DFT results

orthorhombic iron ditelluride, As_{Te} center, substituted fraction x = 1/16 by r²SCAN -> lattice parameter a 5.248 angstrom, length of lattice vector b 6.215 angstrom, cell parameter along the c axis 3.823 angstrom, average bond length at the dopant site (3 nearest neighbors) 2.476 angstrom, ΔV_atom/V_atom -1.911 %
BrK₂PPb (Cmmm) by GGA-PBE -> lattice parameter a 6.775 angstrom, length of lattice vector b 10.28 angstrom, average nearest-neighbor distance around Br (CN = 6) 3.260 angstrom
N₂OTi₂ (Cmc2₁) by GGA-PBE -> lattice parameter a 10.09 angstrom, length of lattice vector b 6.053 angstrom, cell parameter along the c axis 5.465 angstrom, mass density 2.780 g/cm^3, average nearest-neighbor distance ⟨dNN⟩ 1.859 angstrom, average nearest-neighbor distance around O (CN = 2) 1.825 angstrom
alpha-cristobalite-like carbon dioxide (P4₁2₁2) by GGA-PBEsol -> lattice parameter a 4.029 angstrom, cell parameter along the c axis 5.582 angstrom
MgCdSTe (Cm), Al substituting for Cd, under -0.5% of biaxial strain in the (11-20) plane (on the ordered crystal's own axes), 25% Al by GGA-PBE -> lattice parameter a 7.495 angstrom, length of lattice vector b 4.327 angstrom, cell parameter along the c axis 7.576 angstrom, average bond length at the dopant site (4 nearest neighbors) 2.601 angstrom, ΔV_atom/V_atom -0.923 %
As₂Mn₂Sr (P3̄m1), at a (0001) biaxial strain of -1.6%, indices referred to the ordered structure's axes by GGA-PBE -> lattice parameter a 4.154 angstrom, cell parameter along the c axis 7.364 angstrom [expt.: unstrained As2Mn2Sr (trigonal CaAl2Si2-type, P-3m1): a = 4.296, c = 7.3 Å (300 K, hexagonal setting, powder XRD Rietveld)]
Al₃GaO₆ (R3), Ge_{Ga} center, substituted fraction x = 1/4 by GGA-PBEsol -> lattice parameter a 4.853 angstrom, cell parameter along the c axis 13.15 angstrom, average bond length at the dopant site (6 nearest neighbors) 2.080 angstrom, ΔV_atom/V_atom 1.112 %
HfN₃VZr (P3m1) by GGA-PBE (remark: doubtful) -> lattice parameter a 3.163 angstrom, cell parameter along the c axis 7.553 angstrom, mass density 9.200 g/cm^3, average nearest-neighbor distance ⟨dNN⟩ 2.190 angstrom, minimum interatomic distance 2.126 angstrom
MgScAlO4 (R3m), Pb substituting for Al, 1 in 4 by GGA-PBE -> lattice parameter a 3.337 angstrom, cell parameter along the c axis 25.60 angstrom, average bond length at the dopant site (5 nearest neighbors) 2.201 angstrom, ΔV_atom/V_atom 6.498 %
C40 chromium disilicide by GGA-PBE -> lattice parameter a 4.406 angstrom, cell parameter along the c axis 6.362 angstrom [expt.: a = 4.428, c = 6.369 Å (hexagonal CrSi2 type, 300 K)]
GaAl2As3 (P3m1) by r²SCAN -> lattice parameter a 4.014 angstrom, cell parameter along the c axis 9.825 angstrom
O₈SiSn₃ (C2/m) by GGA-PBE -> lattice parameter a 9.243 angstrom, length of lattice vector b 6.224 angstrom, cell parameter along the c axis 4.731 angstrom